Calculated properties

Compound  Space group  Theory  ε_s  observed
InTlK2Te4  I-42m, #121  r2SCAN+rVV10  12.6  -
Zr2GaLu3F20  C2, #5  r2SCAN meta-GGA  7.6  -
TaTiSmO6  Pna2_1, #33  r2SCAN meta-GGA  46.4  TaTiSmO6 (aeschynite, Pnma): static permittivity = 41.8 (ceramic, at microwave frequency)
3R-molybdenum diselenide  -  r2SCAN+rVV10  13.3  MoSe2 (P63/mmc): static permittivity = 20 (in the basal plane)
CuCaF4  I4/mcm, #140  PBEsol+U  7.5  -
Be2RbF5  P321, #150  r2SCAN meta-GGA  4.7  -
LuKRbF5  C2/m, #12  r2SCAN+rVV10  6.2  -
PdAg2I6  C2/m, #12  r2SCAN+rVV10  13.4  -
WNa4O5  P-1, #2  r2SCAN meta-GGA  12.1  -
VMgLiO4  Imma, #74  r2SCAN meta-GGA  11.6  VMgLiO4 (Cmcm): static permittivity = 9.1 (microwave dielectric measurement)
Sc2KF7  Cmmm, #65  r2SCAN meta-GGA  9.1  -
MgLi2GeS4  Pmn2_1, #31  r2SCAN meta-GGA  6.6  -
Bi5CsS8  C2/m, #12  r2SCAN+rVV10  52.0  -
YLi2IO6  R-3, #148  r2SCAN meta-GGA  12.9  -
antimony telluroiodide  Pnma, #62  r2SCAN+rVV10  40.4  -
Li3Br3(ClO2)2  C2  r2SCAN+rVV10  5.8  -
alpha-Bi2O3  P21/c  r2SCAN meta-GGA  31.9  static permittivity = 18.2 (298 K, at 2 MHz)
LiB6C  Amm2, #38  r2SCAN meta-GGA  10.9  -
Cu3NaTe2  R-3m, #166  r2SCAN meta-GGA  21.8  -
zircon terbium vanadate  -  r2SCAN meta-GGA  10.9  -
SrLi2NF  Cmcm, #63  r2SCAN+rVV10  9.6  -
RbY(TeO3)2  Pnma  r2SCAN meta-GGA  8.9  -
Pb2PoSe  R-3m, #166  r2SCAN+rVV10  473.8  -
BeBrCl  C2/m, #12  r2SCAN+rVV10  3.8  -
Nb2O5  C2  r2SCAN meta-GGA  39.8  Nb2O5 (amorphous): static permittivity = 40
CsTlBi2S4  R-3m  r2SCAN+rVV10  56.6  -
YSBr  Pmmn, #59  r2SCAN+rVV10  9.7  -
VBiSr2O6  Cmc2_1, #36  r2SCAN meta-GGA  11.6  -
AlBe2LiS4  I-4, #82  r2SCAN meta-GGA  7.1  -
ScMoO4  P-1  r2SCAN+rVV10  27.2  -
vacancy-ordered double perovskite cesium hafnium chloride  -  r2SCAN+rVV10  5.5  -
KNa2BAs2  I4/mmm  r2SCAN+rVV10  10.2  -